Simulation summary

## Pt₂In (#139), pressurized to 15 GPa
rVV10 results
calculated band gap: 0.00 eV

## CuAgAl2Te4 (P1), +1% biaxial strain in the (001) plane
HSE06 results
calculated band gap: 0.82 eV

## C₅H₉NO₆S (#2), uniaxial strain ∥ [001]: +3%
DD-r²SCANH results
calculated band gap: 6.92 eV

## YInPb2O7 (Imma)
r2SCAN results
calculated band gap: 0.70 eV

## CoPt₂Ni₈ (#12), +1% biaxial strain parallel to (010), zero out-of-plane strain
HSE06 results
calculated band gap: 0.00 eV

## SrLaAgSe3 (C2/m)
HSE06 results
calculated band gap: 1.74 eV

## Rb₂NiBrCl₂I (#38)
HSE06 results
calculated band gap: 2.66 eV

## As₂S₂Se (#166)
HSE06+D3(BJ) results
calculated band gap: 1.20 eV
experiment: As2S2Se (amorphous): optical gap 1.79 eV (298 K, glass; edge at 15% transmission, 0.178 cm thick (absorption about 8 cm-1), optical transmission)

## K4Ta3NbO12 (Im-3m), -1% biaxial strain in the (111) plane
HSE06 results
calculated band gap: 3.32 eV

## PtNi₃S₆ (#155)
HSE03 results
calculated band gap: 0.00 eV

## Ga₂STe₂ (#166)
r²SCAN+rVV10 results
calculated band gap: 0.00 eV

## C₁₈H₁₀Cl₂O₂S₂ (#2), pressurized to 1 GPa
rVV10 results
calculated band gap: 1.18 eV
experiment: C18H10Cl2O2S2 (P-1) at ambient pressure: optical gap 2.08 eV (295 K, optical spectroscopy)

## AuNi₂InSn₄ (#164)
HSE06 results
calculated band gap: 0.00 eV

## LaAgO2 (P63/mmc), on the lattice of GdAgO2
HSEsol results
calculated band gap: 4.11 eV

## TaNb₅C₃Te₆ (#8)
rev-vdW-DF2 results
calculated band gap: 0.00 eV

## SrPbBi₂ (#123)
TM results
calculated band gap: 0.00 eV

## Fe₂InSi (#123), moments aligned ferromagnetically
HISS results
calculated band gap: 0.00 eV

## Ca3Ag2Ga (P4/mmm)
HISS results
calculated band gap: 0.00 eV

## InNbP₂O₈ (#12), pressurized to 6 GPa
HSE06 results
calculated band gap: 1.82 eV

## Sr₂CuP₂O₈ (#12)
HSE06 results
calculated band gap: 3.08 eV

## Au2GeO3 (Imm2)
r2SCAN results
calculated band gap: 0.00 eV

## InGa2BN4 (P-4m2)
HSE06 results
calculated band gap: 2.36 eV

## platinous sulfide (#186)
M06-SX results
calculated band gap: 0.00 eV
experiment: PtS (P42/mmc): optical gap 0.8 eV (300 K, direct)

## Nb7Ni (R-3m)
TASK results
calculated band gap: 0.00 eV

## Mg₂TiSiN₄ (#31), +0.5% (001) biaxial strain
HSE06 results
calculated band gap: 4.02 eV

## ZrIrNiSn (#160), uniaxial strain ∥ [11-20]: -2.4%
PBEsol results
calculated band gap: 0.00 eV

## MgScNO (#57), pressurized to 4.5 GPa
HSE06 results
calculated band gap: 2.71 eV

## Zr₂WTiTe₈ (#12), -1.5% (100) biaxial strain
LDA results
calculated band gap: 0.00 eV

## Lu₂ScCuO₆ (#2)
MVS results
calculated band gap: 0.65 eV

## CoIr2Al4 (C2/m)
PBEsol results
calculated band gap: 0.00 eV

## TiVPtS₆ (#8), -1% (010) biaxial strain
LDA results
calculated band gap: 0.00 eV

## WO3 (R-3c)
evGW0@r²SCAN results
calculated band gap: 1.76 eV
experiment: WO3 (P21/c): band gap 2.8 eV (n-type)